crystal & symmetry & system & experimental value & theory & result \\
\hline
rhombohedral perovskite LaAlO3 & - & - & volume = 11.05 Å³/atom (diffraction) & HSE06 & volume per atom 10.8 Å^3/atom \\
Ca1 O8 S2 Sr1 & R-3 & -1.6% uniaxial strain along [0001] & - & HSE06 & computed direct gap E_g,dir 8.118 eV; hole conductivity effective mass (directional harmonic mean) 3.028 m_0; energy relative to the unstrained structure 0.624 meV per atom; uniaxial tensile stress (negative in compression) -0.685 GPa \\